Simulation summary

cubic O<sub>2</sub>Pr / r2SCAN meta-GGA / density of states N(E) averaged over approximately E<sub>F</sub> ± 0.2 eV: 1.584 states/eV per atom / mean Fermi speed: 0.879 10⁵ m/s / electron spin polarization in an energy window around E<sub>F</sub>: 100 % / largest local magnetic moment (spin contribution): 1.250 μB [expt.: ordered moment = 0.6 μB (for Pr, low temperature, approximate value)]
Ag<sub>3</sub>Pd<sub>3</sub>Sn<sub>2</sub> (No. 25) / PET-MAD-S 1.6 (machine-learned potential) / bulk modulus K: 107 GPa
AlC<sub>2</sub>InTi<sub>6</sub> (No. 123) / PET-OMAD-S (machine-learned potential) / cell volume per atom: 14.5 Å3/atom
ZrFe2C (Fm-3m) / DFT (PBEsol) / crystallographic density D<sub>x</sub>: 8.197 g/cm3 / mean nearest-neighbour distance: 2.418 angstrom / unit-cell edge length a: 5.585 angstrom / average Zr-site bond length (8 nearest neighbors): 2.418 angstrom
Cu<sub>2</sub>Pt (No. 164) / MACE-MPA-0 (machine-learned potential) / cell volume per atom: 13.5 Å3/atom
Cr<sub>4</sub>MoN<sub>5</sub> (No. 166) / DFT (PBEsol) / electron spin polarization in an energy window around E<sub>F</sub>: 61.47 % / largest local magnetic moment (spin contribution): 2.595 μB
TaV2W3 (Cmmm), +1.5% uniaxial strain along [100] / DFT (PBE) / density of states N(E) averaged over approximately E<sub>F</sub> ± 0.2 eV: 0.765 states/eV per atom
delta3-molybdenum mononitride, uniaxially strained by +1.5% along [0001] / DFT (PBEsol) / unit-cell edge length a: 5.661 angstrom / unit-cell parameter c: 5.707 angstrom / crystallographic density D<sub>x</sub>: 9.221 g/cm3 / mean nearest-neighbour distance: 2.139 angstrom / shortest bond length from Mo to its first coordination sphere: 2.122 angstrom / maximum first-shell bond length around molybdenum: 2.219 angstrom [expt.: unstrained MoN (hexagonal): density = 9.2 g/cm³ (298 K); unstrained MoN (hexagonal, P63mc): a = 5.725, c = 5.608 Å (superstructure cell with doubled axes)]
Co<sub>2</sub>MnPb<sub>2</sub>Ru (No. 164), uniaxially strained by +1.5% along [1-100] / PET-OMat-S (machine-learned potential) / cell volume per atom: 15.9 Å3/atom
B<sub>2</sub>Li<sub>2</sub>Ni<sub>2</sub>O<sub>7</sub> (No. 163) / PBE+U / largest local magnetic moment (spin contribution): 2.050 μB
Bi<sub>2</sub>ITe (No. 166), -1.2% (0001) biaxial strain / PBE+D3 / strain energy: 1.644 meV atom⁻¹ / mean in-plane stress σ<sub>∥</sub> (positive = tensile): -0.590 GPa
Sn2S2SeTe (P3m1), +1% biaxial strain in the (0001) plane / PBE+D3(BJ) / out-of-plane strain ε<sub>⊥</sub> for the (0001) orientation: -0.942 %
C<sub>2</sub>TaZr (No. 74) / DFT (PBE) / density of states N(E) averaged over approximately E<sub>F</sub> ± 0.4 eV: 0.271 states/eV per atom
AgMo<sub>2</sub>Pt (No. 25) / DFT-LDA / unit-cell edge length a: 2.697 angstrom / lattice constant b: 4.485 angstrom / unit-cell parameter c: 4.958 angstrom / crystallographic density D<sub>x</sub>: 13.70 g/cm3 / mean nearest-neighbour distance: 2.697 angstrom / shortest bond length from Ag to its first coordination sphere: 2.697 angstrom
B<sub>2</sub>BaO<sub>6</sub>Zr (No. 148), +2% biaxial strain parallel to (0001), zero out-of-plane strain / optB88-vdW / conduction-band effective mass: 1.14 m0
Bi<sub>2</sub>ClIS<sub>2</sub> (No. 31) / r2SCAN+D3(BJ) / conduction-band effective mass: 0.44 m0
Si<sub>4</sub>TaTi<sub>3</sub> (No. 47), uniaxially strained by -3.6% along [001] / DFT (PBEsol) / density of states N(E) averaged over approximately E<sub>F</sub> ± 0.2 eV: 0.606 states/eV per atom / strain energy: 8.863 meV atom⁻¹ / tension-positive uniaxial stress: -5.269 GPa
NbS<sub>2</sub>Se<sub>2</sub>W (No. 187), at 1.5 GPa / PBE+D3(BJ) / density of states N(E) averaged over approximately E<sub>F</sub> ± 0.2 eV: 0.481 states/eV per atom
GaInN<sub>2</sub> (No. 156), P3m1 chemical order, 38% hetero-pairs / PBE0@PBE / theoretical bandgap energy: 1.91 eV [expt.: In0.5Ga0.5N (alloy, wurtzite, P63mc): band gap = 1.75 eV (film, 295 K, optical absorption)]
AlLa<sub>2</sub>O<sub>6</sub>Sc (No. 148) / DFT (PBEsol) (remark: doubtful) / hole conductivity effective mass (directional harmonic mean): 0.999 m0
MnZn3 (P4/mmm), +0.75% biaxial strain in the (100) plane / PET-OMat-S (machine-learned potential) / cell volume per atom: 13.0 Å3/atom [expt.: unstrained MnZn3 (Pm-3m): volume = 14.38 Å³/atom (diffraction)]
CrW3C2N2 (Fmm2), +2.4% biaxial strain in the (001) plane, other dimensions held / DFT (PBEsol) / mean nearest-neighbour distance: 2.166 angstrom / shortest bond length from N to its first coordination sphere: 2.169 angstrom / maximum first-shell bond length around nitrogen: 2.233 angstrom
O<sub>6</sub>PbSrTi<sub>2</sub> (No. 123) / PW91 / ΔH<sub>f</sub>: -2.89 eV per atom
tin nitride (No. 220) / HSE06@PBE (remark: doubtful: a single step from semilocal orbitals may not be sound here) / theoretical minimum vertical band gap: 0.778 eV [expt.: Sn3N4 (γ, spinel, Fd-3m): band gap = 1.6 eV (direct, approximate)]